DFT results

tetragonal lutetium pyrosilicate (Lu2Si2O7) [P4_12_12], V_Si× center, 44 atoms per supercell by DFT-HSE06 -> theoretical widest band gap in the vicinity of the Fermi level 3.099 eV, theoretical HOMO-LUMO energy gap ΔE_HL 3.099 eV, total spin magnetic moment of the cell 2 μB, largest atomic spin magnetic moment 0.781 μB [observed: undoped Lu2Si2O7 (C2/m): optical gap = 7.15 eV (10 K, exciton peak in synchrotron VUV luminescence excitation)]
Ge15Si [Fmm2] by DFT-HSE06 -> theoretical widest band gap in the vicinity of the Fermi level 0.807 eV, theoretical HOMO-LUMO energy gap ΔE_HL 0.807 eV
NiPtO3 [R-3], F substituting for O, 1 in 24 by DFT-HSE06 (remark: not the ground state; doubtful) -> theoretical widest band gap in the vicinity of the Fermi level 2.543 eV, theoretical HOMO-LUMO energy gap ΔE_HL 2.543 eV, total spin magnetic moment of the cell 15 μB
orthorhombic lanthanum gallate, Ca_La center, substituted fraction x = 1/8 by DFT-HSE06 -> theoretical widest band gap in the vicinity of the Fermi level 5.171 eV, theoretical HOMO-LUMO energy gap ΔE_HL 0.000 eV, total spin magnetic moment of the cell 1 μB, largest atomic spin magnetic moment 0.073 μB [observed: undoped LaGaO3 (Pnma): band gap = 4.4 eV]
orthorhombic Al3NP2 [Imm2], C_N center, substituted fraction x = 1/9 by DFT-HSE06 -> theoretical widest band gap in the vicinity of the Fermi level 0.904 eV, theoretical HOMO-LUMO energy gap ΔE_HL 0.000 eV
triclinic Cd5Hg3Se6Te2 [P1], V_Cd× center (site 4 of 5), 32 atoms per supercell by DFT-HSE06 -> theoretical widest band gap in the vicinity of the Fermi level 0.785 eV, theoretical HOMO-LUMO energy gap ΔE_HL 0.000 eV
triclinic Sn2Ge6SeTe7 [P1], As_Te center (site 3 of 7), substituted fraction x = 1/14 by DFT-HSE06 -> theoretical widest band gap in the vicinity of the Fermi level 0.424 eV, theoretical HOMO-LUMO energy gap ΔE_HL 0.000 eV
tetragonal La5GaTe8 [I-4] by DFT-HSE06 -> theoretical widest band gap in the vicinity of the Fermi level 1.361 eV, theoretical HOMO-LUMO energy gap ΔE_HL 1.361 eV